{"formula": "1T-HfSe2", "sg": "P-3m1", "xc": "r2SCAN+rVV10", "theoretical width of the largest electronic gap close to E_F [eV]": 0.790, "theoretical E_gap (HOMO-LUMO) [eV]": 0.790, "expt.": "band gap 1.13 eV (1T octahedral layered)"}
{"formula": "monoclinic Mo2La2C3 (0 1 0)", "sg": "#12", "case": "8.6 Å thick film", "xc": "r2SCAN", "mean nearest-neighbor separation [angstrom]": 2.160, "film thickness t from the outermost nuclear positions [angstrom]": 7.082, "separation of the closest pair of atoms [angstrom]": 1.976}
{"formula": "tetragonal ordered Zr0.2Ti0.8Fe (1 1 0)", "sg": "#123", "case": "6.3 Å thick film", "xc": "PBEsol", "remark": "doubtful", "spin polarization near E_F [%]": -43.22}
{"formula": "trigonal TiSi2NbC4", "sg": "#156", "case": "neutral point defect V_Nb, supercell of 32 atoms", "xc": "PBEsol", "density of electronic states g(E) within roughly 0.4 eV on either side of the Fermi level [states/eV per atom]": 0.194}
{"formula": "tetragonal NbZr3HfN5 (1 1 0)", "sg": "#107", "case": "4.5 Å thick film", "xc": "LDA", "density of electronic states g(E) within roughly 0.2 eV on either side of the Fermi level [states/eV per atom]": 0.492}
{"formula": "tetragonal GaCu2AuTe4", "sg": "#121", "case": "point defect Zn_Ga, on 1 of 4 sublattice sites", "xc": "r2SCAN", "cell length a [angstrom]": 6.044, "lattice parameter c [angstrom]": 11.92, "mean dopant-site bond length (CN = 4) [angstrom]": 2.629, "volume change per atom [%]": -0.291}
{"formula": "Ti2GaC MAX phase", "sg": "P63/mmc", "case": "Cu substituting for Ti, 1 in 16", "xc": "r2SCAN", "ΔE_sub [eV]": 3.7}
{"formula": "monoclinic Sn2Zn2Rb3Cs", "sg": "#6", "case": "point defect Li_Zn, on 1 of 8 sublattice sites", "xc": "vdW-DF2", "remark": "doubtful: it includes the strain energy of another functional's geometry", "ΔE_sub [eV]": 0.3}
{"formula": "rhombohedral Ca4S3", "sg": "#166", "xc": "PET-OMat-S (machine-learned potential)", "remark": "without LO-TO splitting", "ω_max(Γ) [cm^-1]": 277}
{"formula": "tetragonal Al5CuCo2Ru2 (1 0 1)", "sg": "#123", "case": "11.6 Å thick film", "xc": "PBEsol", "total magnetic moment per atom [Bohr magnetons per atom]": 0.1}
{"formula": "Al2In13Ga9Se24", "sg": "P31m", "case": "middle pair", "xc": "HSE12", "remark": "doubtful: it includes the strain energy of another functional's geometry", "E_int of the pair (< 0 for attraction) [eV]": 0.160}
{"formula": "rhombohedral Al6Pt2W3Nb", "sg": "#160", "xc": "AM05", "density of electronic states g(E) within roughly 0.4 eV on either side of the Fermi level [states/eV per atom]": 0.365}
{"formula": "thiospinel MnSc2S4", "case": "neutral point defect V_Sc, supercell of 28 atoms", "xc": "HSE06", "remark": "not the ground state", "theoretical width of the largest electronic gap close to E_F [eV]": 1.191, "theoretical E_gap (HOMO-LUMO) [eV]": 0.000, "net spin magnetic moment per cell [μ_B]": 17, "maximum spin magnetic moment on a single atom [μ_B]": 4.424}
{"formula": "tetragonal Al3Ni2Ta", "sg": "#123", "xc": "HSEsol", "volume [Å³ per atom]": 13}
{"formula": "orthorhombic CuSr2F6", "sg": "#64", "case": "point defect Au_Cu, on 1 of 4 sublattice sites", "xc": "TASK", "net spin magnetic moment per cell [μ_B]": 4, "maximum spin magnetic moment on a single atom [μ_B]": 0.757}
{"formula": "orthorhombic AuZr2C (1 0 0)", "sg": "#63", "case": "6.5 Å thick film", "xc": "HISS", "workfunction [eV]": 3.4}
{"formula": "TiNbFe4", "sg": "F-43m", "case": "neutral Fe-on-Nb antisite, 24-atom cell", "xc": "r2SCAN", "remark": "doubtful", "density of electronic states g(E) within roughly 0.4 eV on either side of the Fermi level [states/eV per atom]": 0.783, "spin polarization near E_F [%]": -4.04, "net spin magnetic moment per cell [μ_B]": 33.74, "maximum spin magnetic moment on a single atom [μ_B]": 3.195}
{"formula": "ScHf2N3", "sg": "P-3m1", "case": "(10-10) surface, 11.0 Å film", "xc": "HSE06", "workfunction [eV]": 4.2}
{"formula": "monoclinic HgCa2Br6", "sg": "#12", "case": "two-dimensional (2D) nanosheet, 2 ML", "xc": "r2SCAN+D3(BJ)", "directionally averaged hole effective mass (harmonic mean) [m0]": 0.940}
{"formula": "cubic RhPSe", "sg": "#198", "xc": "HSE12", "theoretical band gap [eV]": 2.1}
{"formula": "Sn3O4", "sg": "P21/c", "case": "Mo substituting for Sn (3-fold site), 1 in 12", "xc": "r2SCAN+rVV10", "remark": "doubtful", "maximum spin magnetic moment on a single atom [μ_B]": 1.358}
{"formula": "Ca4Mg3", "sg": "R-3", "xc": "r2SCAN", "density of electronic states g(E) within roughly 0.4 eV on either side of the Fermi level [states/eV per atom]": 0.829}
{"formula": "W2S3Te", "sg": "C2/m", "xc": "PET-MAD-S 1.6+D3(BJ) (machine-learned potential)", "bulk modulus B [GPa]": 50}
{"formula": "Au4In2Sb", "sg": "P21/m", "case": "neutral In vacancy (8-fold site), 28-atom cell, from the pure elements", "xc": "PBEsol", "ΔE_f [eV]": 1.2}